DFT results

Calculations on β-MgMoO₄ (space group C2/m, #12) (300 K) with r2SCAN yield a lattice heat conductivity of 2.2 W/m-K, an isotopically pure lattice thermal conductivity of 2.2 W/m-K, a κph with boundary scattering for 100 nm grains of 1.9 W/m-K, a thermal diffusivity of the lattice of 0.98 mm²/s and a heat-capacity-weighted relative anharmonic linewidth (% of phonon frequency) of 3.2. Calculations on orthorhombic BaCO₃ (space group Pnma, #62) (300 K) with r2SCAN yield a lattice heat conductivity of 2.9 W/m-K, an isotopically pure lattice thermal conductivity of 2.9 W/m-K, a κph with boundary scattering for 100 nm grains of 2.3 W/m-K, a thermal diffusivity of the lattice of 1.6 mm²/s and a heat-capacity-weighted relative anharmonic linewidth (% of phonon frequency) of 2.1. When it is measured, the thermal conductivity is 2.3 W/(m K) (polycrystal, 99% dense, 308 K, steady state). Calculations on Fe₂(C₂O₄)(HPO₄)₂·2H₂O (space group P1̄, #2) (300 K) with r2SCAN+U+rVV10 yield a phonon thermal conductivity along the a axis of 3.0 W/m-K, a lattice contribution to the b-axis thermal conductivity of 3.0 W/m-K and a LTC along the c-axis of 3.3 W/m-K. With r2SCAN, we obtain for CaH₂P₄O₁₂ (space group P2₁/c, #14) (300 K) a phonon thermal conductivity along the a axis of 2.0 W/m-K, a lattice contribution to the b-axis thermal conductivity of 2.0 W/m-K and a LTC along the c-axis of 3.5 W/m-K. Calculations on Fe₂(HPO₃)₃ (space group P6₃/m, #176) (600 K) with r2SCAN+U yield a phonon thermal conductivity along the a axis of 1.1 W/m-K, a lattice contribution to the b-axis thermal conductivity of 1.1 W/m-K and a LTC along the c-axis of 4.2 W/m-K. Calculations on Sr₄Zr₃TiO₁₂ (space group P1̄, #2) (300 K) with r2SCAN yield a phonon thermal conductivity along the a axis of 2.1 W/m-K, a lattice contribution to the b-axis thermal conductivity of 2.0 W/m-K and a LTC along the c-axis of 2.2 W/m-K. Calculations on Hf(SO₄)₂ (space group Pnma, #62) (300 K) with r2SCAN yield a phonon thermal conductivity along the a axis of 1.4 W/m-K and a lattice contribution to the b-axis thermal conductivity of 1.9 W/m-K. With r2SCAN, we obtain for AgAlSi₃O₈ (space group P1̄, #2) (300 K) a phonon thermal conductivity along the a axis of 1.9 W/m-K. With r2SCAN, we obtain for CsCrP₂S₇ (space group C2, #5) (600 K) a lattice heat conductivity of 0.53 W/m-K, an isotopically pure lattice thermal conductivity of 0.53 W/m-K, a κph with boundary scattering for 100 nm grains of 0.52 W/m-K, a thermal diffusivity of the lattice of 0.35 mm²/s, a heat capacity at constant volume (Cv) of 1.52 MJ/(m³ K) and a heat-capacity-weighted relative anharmonic linewidth (% of phonon frequency) of 6.5. Calculations on Th₂O(PO₄)₂ (space group Cmce, #64) (300 K) with r2SCAN yield a phonon thermal conductivity along the a axis of 4.1 W/m-K, a lattice contribution to the b-axis thermal conductivity of 2.5 W/m-K and a LTC along the c-axis of 2.3 W/m-K. With r2SCAN, we obtain for Sr₂GaNbO₆ (space group I4/m, #87) (300 K) a lattice heat conductivity of 3.4 W/m-K, an isotopically pure lattice thermal conductivity of 3.4 W/m-K, a κph with boundary scattering for 100 nm grains of 3.2 W/m-K, a thermal diffusivity of the lattice of 1.2 mm²/s and a heat-capacity-weighted relative anharmonic linewidth (% of phonon frequency) of 4.3. With r2SCAN, we obtain for In2(CN2)3 (space group R-3c) (at 600 K) a lattice heat conductivity of 3.7 W/m-K, an isotopically pure lattice thermal conductivity of 3.8 W/m-K, a κph with boundary scattering for 100 nm grains of 2.9 W/m-K, a thermal diffusivity of the lattice of 1.6 mm²/s and a heat-capacity-weighted relative anharmonic linewidth (% of phonon frequency) of 5.9. Calculations on Ag₂Al₂SnS₆ (space group C2/m, #12) (300 K) with r2SCAN yield a phonon thermal conductivity along the a axis of 3.0 W/m-K, a lattice contribution to the b-axis thermal conductivity of 3.0 W/m-K and a LTC along the c-axis of 3.0 W/m-K. Calculations on CsNp(PO₄)₂ (space group P3̄, #147) (300 K) with r2SCAN yield a lattice heat conductivity of 1.3 W/m-K, an isotopically pure lattice thermal conductivity of 1.3 W/m-K, a thermal diffusivity of the lattice of 0.79 mm²/s and a heat-capacity-weighted relative anharmonic linewidth (% of phonon frequency) of 3.2. With r2SCAN, we obtain for Na₂CN₂ (space group C2/m, #12) (300 K) a lattice heat conductivity of 6.7 W/m-K, an isotopically pure lattice thermal conductivity of 6.8 W/m-K, a κph with boundary scattering for 100 nm grains of 5.7 W/m-K, a thermal diffusivity of the lattice of 2.8 mm²/s and a heat-capacity-weighted relative anharmonic linewidth (% of phonon frequency) of 2.1. Calculations on CaH₂P₂O₇ (space group C2/c, #15) (300 K) with r2SCAN yield a lattice heat conductivity of 3.6 W/m-K, an isotopically pure lattice thermal conductivity of 3.6 W/m-K, a κph with boundary scattering for 100 nm grains of 2.7 W/m-K, a thermal diffusivity of the lattice of 1.8 mm²/s and a heat-capacity-weighted relative anharmonic linewidth (% of phonon frequency) of 2.1. With r2SCAN+U, we obtain for Cu₂CoF₆ (space group Cc, #9) (300 K) a lattice heat conductivity of 1.4 W/m-K, an isotopically pure lattice thermal conductivity of 1.4 W/m-K, a κph with boundary scattering for 100 nm grains of 1.3 W/m-K, a thermal diffusivity of the lattice of 0.46 mm²/s, a heat-capacity-weighted relative anharmonic linewidth (% of phonon frequency) of 7.5 and a percentage ratio of third-order to harmonic forces under classical thermal sampling of 22. Calculations on CoZr6Cl15 (space group Im-3m) (at 300 K) with r2SCAN yield a lattice heat conductivity of 1.7 W/m-K, a κph with boundary scattering for 100 nm grains of 1.1 W/m-K and a thermal diffusivity of the lattice of 1.1 mm²/s. With r2SCAN, we obtain for SrSO₄ (space group P6₄22, #181) (300 K) a LTC along the c-axis of 4.7 W/m-K. Measurements on SrSO4 (celestite, Pnma) find a thermal conductivity of 1.88 W/(m K) (single crystal, 273 K, crystal orientation unknown). Calculations on talc-1A (Mg₃Si₄O₁₀(OH)₂) (300 K) with r2SCAN+rVV10 yield a lattice heat conductivity of 17 W/m-K, an isotopically pure lattice thermal conductivity of 17 W/m-K, a thermal diffusivity of the lattice of 7.0 mm²/s and a heat-capacity-weighted relative anharmonic linewidth (% of phonon frequency) of 0.90. Measurements on Mg3Si4O10(OH)2 (P-1) find a thermal conductivity of 6.1 W/(m K) (talc, polycrystal, 298 K). With r2SCAN, we obtain for KSbB₂O₆ (space group Cc, #9) (300 K) a lattice heat conductivity of 2.9 W/m-K, an isotopically pure lattice thermal conductivity of 2.9 W/m-K, a κph with boundary scattering for 100 nm grains of 2.3 W/m-K, a thermal diffusivity of the lattice of 1.3 mm²/s and a heat-capacity-weighted relative anharmonic linewidth (% of phonon frequency) of 2.2. With r2SCAN+U, we obtain for RbVO(PO4) (space group P212121) (at 300 K) a lattice heat conductivity of 1.3 W/m-K, an isotopically pure lattice thermal conductivity of 1.3 W/m-K, a κph with boundary scattering for 100 nm grains of 1.1 W/m-K, a thermal diffusivity of the lattice of 0.70 mm²/s and a heat-capacity-weighted relative anharmonic linewidth (% of phonon frequency) of 2.2. With r2SCAN, we obtain for CaMg₂(PO₄)₂ (space group P3̄, #147) (600 K) a phonon thermal conductivity along the a axis of 2.1 W/m-K, a lattice contribution to the b-axis thermal conductivity of 2.1 W/m-K and a LTC along the c-axis of 1.9 W/m-K. With r2SCAN, we obtain for K₂CdP₂O₇ (space group C2/c, #15) (300 K) a phonon thermal conductivity along the a axis of 1.5 W/m-K and a lattice contribution to the b-axis thermal conductivity of 1.5 W/m-K.